DFT results

crystal  symmetry  system  functional  remark  result  measured
Bi2SbGaTe6  Cm  +1.5% biaxial strain in the (100) plane  r²SCAN+rVV10  doubtful  DOS within ~0.2 eV of EF 0.084 states/eV per atom  -
TiTaSe2Te2  P3m1, no. 156  -  rev-vdW-DF2  -  mean atomic volume 24.8 Å³ per atom  -
ordered In0.5Ga0.5P0.5As0.5  Pc, no. 7  P1 order with 50% unlike pairs  MACE-MPA-0 (machine-learned potential)  -  mean atomic volume 25.0 Å³ per atom  -
Ti3C2 MXene  P63/mmc, no. 194  -  PBE  -  mean atomic volume 12.4 Å³ per atom  -
SnCdS2  R3m, no. 160  +1.5% uniaxial strain along [1-100]  PBE+D3(BJ)  -  harmonic mean of the directional hole effective masses 0.451 m_0; energy relative to the unstrained structure 0.539 meV per atom; stress along the uniaxial loading direction (positive for tension) 0.479 GPa  -
Fe4ZnCaO8  R3m, no. 160  -1.5% uniaxial strain along [1-100]  rigid-ion Morse (force field)  -  mean atomic volume 10.8 Å³ per atom  -
BaTiO3  Amm2  -4.5% biaxial strain in the (010) plane  rigid-ion Morse (force field)  doubtful  energy relative to the unstrained structure 61.89 meV per atom; average in-plane stress (tensile positive) -18.39 GPa  -
PbMgO3  R3c, no. 161  -  PBEsol  doubtful  static k value 14.7  -
GeC2O6  C2, no. 5  -  PBE  without LO-TO splitting  highest phonon wavenumber at q = 0 (without LO–TO splitting) 1113 1/cm  -
Ta7ZrC8  I4/mmm, no. 139  -  WC  doubtful: it includes the strain energy of another functional's geometry  E_f -0.77 eV atom⁻¹  -
GeC (germanium carbide)  P3m1, no. 156  -4.5% biaxial strain in the (0001) plane, other dimensions held  PBEsol+D3(BJ)  -  harmonic mean of the directional hole effective masses 0.489 m_0; energy relative to the unstrained structure 87.86 meV per atom; average in-plane stress (tensile positive) -28.91 GPa  -
Pt5La  P6/mmm, no. 191  +3% biaxial strain in the (0001) plane, other dimensions held  PW91  -  theoretical E_gap 0.00 eV  unstrained Pt5La (CaCu5 type, P6/mmm): band gap 0 eV (a metal, no gap)
Ru6TaN7  R-3, no. 148  -  optB88-vdW  doubtful: the average over energy may be far from the value at the Fermi level itself, and can even change the other way  DOS within ~0.4 eV of EF 0.493 states/eV per atom  -
MoTa  Cmmm, no. 65  -  LDA  -  mean atomic volume 16.0 Å³ per atom  -
wurtzite zinc selenide  P63mc, no. 186  -  MS2  -  harmonic mean of the directional hole effective masses 0.315 m_0  ZnSe (phase not stated): hole mass 0.6 m_e (300 K, zincblende and wurtzite not distinguished)
InGaO3  R32  -  HSE06@PBE  -  theoretical E_gap 3.20 eV  InGaO3 (β-Ga2O3 type, C2/m): band gap 3.3 eV (approximate)
ordered CoNiAs1.5P0.5  Pmm2, no. 25  at 20 GPa  PBE  -  DOS within ~0.2 eV of EF 0.539 states/eV per atom  -
SnTiS  P3m1, no. 156  -  MACE-MPA-0 (machine-learned potential)  without LO-TO splitting  highest phonon wavenumber at q = 0 (without LO–TO splitting) 302 1/cm  -
rutile germanium dioxide  -  +1.5% biaxial strain in the (001) plane  PBE  -  mean atomic volume 10.0 Å³ per atom  unstrained GeO2 (P42/mnm): volume 9.21 Å³/atom (diffraction)
Ba4SbNbS8  C2/m, no. 12  -1.2% uniaxial strain along [010]  PBE  doubtful  DOS within ~0.4 eV of EF 0.196 states/eV per atom  -
AsSbSeTe2  R3m  -  vdW-DF-C09  -  E_f -0.14 eV atom⁻¹  -
ZnSnO2  P4mm  at 2 GPa  LDA  -  harmonic mean of the directional hole effective masses 0.694 m_0  -
Ni3CoSi8  Pmmm, no. 47  +2% biaxial strain in the (001) plane, other dimensions held  PET-MAD-S 1.6 (machine-learned potential)  -  wavenumber of the lowest-lying optical phonon at the Brillouin zone centre (negative if imaginary) 131.1 1/cm  -
SnAuAg2  Pmm2, no. 25  on the lattice of Ag2CuSn  PBE  -  average nearest-neighbor distance 2.900 Å; mean distance between the gold site and the 12 closest atoms 2.936 Å  -
ordered Hf0.5Zr0.5O2  Pmmn, no. 59  +1% uniaxial strain along [010]  GW (G0W0 from PBE)  -  theoretical min. direct gap 5.735 eV  -
Li5SbO5  C2/m, no. 12  -  HSE06@PBE  -  theoretical E_gap 4.77 eV  -
PdCuSnBi  P3m1  -  MACE-MPA-0 (machine-learned potential)  -  mean atomic volume 21.3 Å³ per atom  -
Si2CGe  R3m, no. 160  -  RPBE+D3  -  DOS within ~0.2 eV of EF 0.214 states/eV per atom; average Fermi velocity 6.064 10⁵ m/s  -
TaScSn2O6  P4/mmm, no. 123  -  PBEsol  without LO-TO splitting  highest phonon wavenumber at q = 0 (without LO–TO splitting) 767 1/cm  -
Ga3P2Sb  P3m1, no. 156  on the lattice of In3P2Sb  PET-OMAD-S (machine-learned potential)  -  B0 20 GPa  -
HfAl2SrO6  I-42m, no. 121  -  SevenNet-0 (machine-learned potential)  without LO-TO splitting  highest phonon wavenumber at q = 0 (without LO–TO splitting) 746 1/cm  -
HfTiSe2Te2  -  sheet, +1.5% uniaxial strain along a shortest lattice vector, other dimensions held  PBEsol  doubtful  DOS within ~0.2 eV of EF 0.276 states/eV per atom  -